DFT results

compound & symmetry & system & functional & remark & result & observed \\
\hline
ordered In$_{0.5}$Al$_{0.5}$N & I-42d, No. 122 & - & PBEsol & - & lattice parameter a 4.701 Å; c-axis length 9.207 Å; ρ$_{calc}$ 5.543 g/cm3; average distance from each atom to its closest neighbor 1.965 Å; shortest interatomic distance d$_{min}$ 1.900 Å & - \\
MoSeTe & P-6m2, No. 187 & substitutional As impurity at the Te site, 1/8 substitution & rev-vdW-DF2 & - & lattice parameter a 3.374 Å; c-axis length 13.61 Å; ⟨d⟩ from the doped site to its 3 NNs 2.581 Å; atomic volume change ΔΩ/Ω$_0$ -1.897 % & - \\
NaKSe & F-43m, No. 216 & substitutional Sb impurity at the Se site, 1/8 substitution & r2SCAN & - & lattice parameter a 7.376 Å; ⟨d⟩ from the doped site to its 8 NNs 3.319 Å; atomic volume change ΔΩ/Ω$_0$ 3.373 % & - \\
ordered Hf$_{0.5}$Zr$_{0.5}$ & P-6m2, No. 187 & - & PBE & - & lattice parameter a 3.217 Å; c-axis length 5.127 Å & - \\
TiNbC2 & R-3m & B substituting for C, 7.14% B & r2SCAN & - & lattice parameter a 3.129 Å; c-axis length 15.28 Å; ⟨d⟩ from the doped site to its 6 NNs 2.238 Å; atomic volume change ΔΩ/Ω$_0$ 0.678 % & - \\
ordered Sc$_{0.8}$Al$_{0.2}$N & R-3m, No. 166 & substitutional Zr impurity at the Sc site (site 1 of 2), 8.33% Zr doping & PBEsol & - & lattice parameter a 3.112 Å; c-axis length 37.98 Å; ⟨d⟩ from the doped site to its 6 NNs 2.211 Å; atomic volume change ΔΩ/Ω$_0$ 0.354 % & - \\
Be$_2$CsBO$_3$F$_2$ & R32, No. 155 & substitutional P impurity at the O site, 1/12 substitution & r2SCAN & - & lattice parameter a 4.578 Å; c-axis length 21.24 Å; mean shortest interatomic distance from the doping site 1.826 Å; atomic volume change ΔΩ/Ω$_0$ 4.208 % & - \\
Ti2TaNbRu4 & R-3m & - & r2SCAN & - & lattice parameter a 4.405 Å; c-axis length 21.62 Å & - \\
La2ScInO6 & P21/c & - & PBE & - & lattice parameter a 8.259 Å; b lattice parameter 5.726 Å; c-axis length 5.914 Å; ρ$_{calc}$ 6.335 g/cm3; average distance from each atom to its closest neighbor 2.189 Å; β (conventional cell) 90.07 deg & - \\
ZrGe$_2$SiO$_8$ & Cmmm, No. 65 & - & r2SCAN & - & lattice parameter a 6.203 Å; b lattice parameter 6.420 Å; c-axis length 5.907 Å; ρ$_{calc}$ 5.542 g/cm3; average distance from each atom to its closest neighbor 1.863 Å; shortest interatomic distance d$_{min}$ 1.768 Å & - \\
CoTiZrSi$_2$ & I-4m2, No. 119 & substitutional Ta impurity at the Ti site, 11.1% Ta doping & PBEsol & - & lattice parameter a 3.759 Å; c-axis length 10.63 Å; ⟨d⟩ from the doped site to its 8 NNs 2.561 Å; atomic volume change ΔΩ/Ω$_0$ 0.447 % & - \\
3C-SiC & F-43m, No. 216 & substitutional Bi impurity at the Si site, 1/16 substitution & PBEsol & - & lattice parameter a 4.417 Å; ⟨d⟩ from the doped site to its 4 NNs 2.158 Å; atomic volume change ΔΩ/Ω$_0$ 3.509 % & - \\
W2S3Se & P-3m1 & Sb substituting for Se, 1 in 6 & PBE+D3(BJ) & - & lattice parameter a 3.182 Å; c-axis length 24.78 Å; ⟨d⟩ from the doped site to its 3 NNs 2.789 Å; atomic volume change ΔΩ/Ω$_0$ 0.556 % & - \\
Mo4S7Se & Pm & Cr substituting for Mo (site 3 of 4), 1 in 8 & PBE+D3(BJ) & doubtful & lattice parameter a 5.453 Å; b lattice parameter 3.150 Å; c-axis length 12.16 Å; ⟨d⟩ from the doped site to its 6 NNs 2.323 Å; atomic volume change ΔΩ/Ω$_0$ -1.117 % & - \\
Sn$_5$Li$_2$ & P4/mbm, No. 127 & substitutional Bi impurity at the Sn site (site 2 of 2), 10% Bi doping & r2SCAN & - & lattice parameter a 10.33 Å; c-axis length 3.138 Å; ⟨d⟩ from the doped site to its 10 NNs 3.149 Å; atomic volume change ΔΩ/Ω$_0$ 2.054 % & - \\
Cd$_2$Ni$_3$Co$_3$N$_2$ & Pmmm, No. 47 & - & PBEsol & - & lattice parameter a 3.731 Å; b lattice parameter 3.790 Å; c-axis length 7.700 Å & - \\
Cu3CdAl8 & Cmmm & Au substituting for Cu (site 2 of 2), 1 in 6 & PBEsol & - & lattice parameter a 8.229 Å; b lattice parameter 12.07 Å; c-axis length 4.107 Å; ⟨d⟩ from the doped site to its 8 NNs 2.587 Å; atomic volume change ΔΩ/Ω$_0$ 1.820 % & - \\
Al$_2$Mg & I4$_1$/amd, No. 141 & (001) biaxial strain, ε$_∥$ = +1.5% & PBEsol & - & lattice parameter a 5.476 Å; c-axis length 7.503 Å & - \\
TiSSe & - & substitutional As impurity at the S site in a sheet, 1/12 substitution & PBEsol & - & lattice parameter a 3.414 Å; vertical height h between the lowest and highest atoms 3.177 Å; ⟨d⟩ from the doped site to its 3 NNs 2.493 Å; relative variation of the area per atom 0.028 % & - \\
ordered Ge$_{0.5}$Si$_{2.5}$N$_4$ & Pm, No. 6 & - & PBE & - & lattice parameter a 7.715 Å; b lattice parameter 2.955 Å; c-axis length 7.742 Å & - \\
Cu$_2$BaAs$_2$ & I4/mmm, No. 139 & - & PBEsol & - & lattice parameter a 4.217 Å; c-axis length 11.24 Å; ρ$_{calc}$ 6.881 g/cm3; average distance from each atom to its closest neighbor 2.636 Å; shortest interatomic distance d$_{min}$ 2.455 Å & a = 4.446, c = 10.07 Å \\
calcite-type GaBO$_3$ & - & - & PBE & - & lattice parameter a 4.628 Å; c-axis length 14.43 Å & a = 4.571, c = 14.192 Å (single crystal, 293 K, single-crystal X-ray diffraction) \\
AlGa$_2$P$_2$As & P3m1, No. 156 & substitutional Si impurity at the Ga site (next to 1 As and 3 P), 1/8 substitution & LDA & - & lattice parameter a 3.882 Å; c-axis length 9.420 Å; ⟨d⟩ from the doped site to its 4 NNs 2.317 Å; atomic volume change ΔΩ/Ω$_0$ -0.402 % & - \\
AuBe5-type Ni$_5$Hf & - & - & PBEsol & - & lattice parameter a 6.580 Å & a = 6.69 Å (fcc) \\